Computed values

Task: estimate the DFT-PBEsol result for the (111) face of actinium dihydride in Fm-3m, No. 225 (film thickness 16.9 Å).
Answer: work function 2.45 eV

Task: estimate the DFT (LDA) result for a (111) film of chromium (≈7 Å thick, Cr → V substitution at the outermost Cr sites).
Answer: work function 4.04 eV

Q: What does PBEsol+D3 give for a sheet of SnSTe in P3m1 (1 layer) (remark: doubtful)?
A: The work function is 5.61 eV.

Q: What does DFT-PBE give for the (001) face of NbPS in Immm, No. 71 (film thickness 17.8 Å)?
A: The work function is 5.20 eV.

Q: What does DFT (LDA) give for substitutional Cu on the Fe site in a sheet of FeCoO4 (substituted fraction x = 1/6)?
A: The work function is 7.68 eV.

Task: estimate the vdW-DF2 result for the (11-20) face of copper chromium diselenide in R3m, No. 160 (film thickness 3.7 Å).
Answer: work function 5.09 eV

Task: estimate the r²SCAN+D4 result for the (100) face of calcium diazenide in I4/mmm, No. 139 (film thickness 5.3 Å).
Answer: work function 2.53 eV

Q: What does DFT-r2SCAN give for the (0001) face of hcp lutetium (film thickness 10.9 Å)?
A: The work function is 3.45 eV.
In experiments on Lu (P63/mmc), the work function is 3.3 eV (experimental value quoted from Michaelson's 1977 compilation).